{"formula": "beta-tridymite SiO2", "sg": "P63/mmc", "xc": "r²SCAN", "atomic volume [A^3/atom]": 16.9, "experiment": "volume 15.23 Å³/atom (diffraction)"}
{"formula": "Cs3IrO5", "sg": "P4/mbm", "xc": "r²SCAN", "atomic volume [A^3/atom]": 23.2}
{"formula": "KRh2P2", "sg": "I4/mmm", "xc": "r²SCAN", "atomic volume [A^3/atom]": 20.0, "experiment": "volume 19.59 Å³/atom (diffraction)"}
{"formula": "LiAuCl2", "sg": "R-3m", "xc": "r2SCAN+D4", "atomic volume [A^3/atom]": 20.9}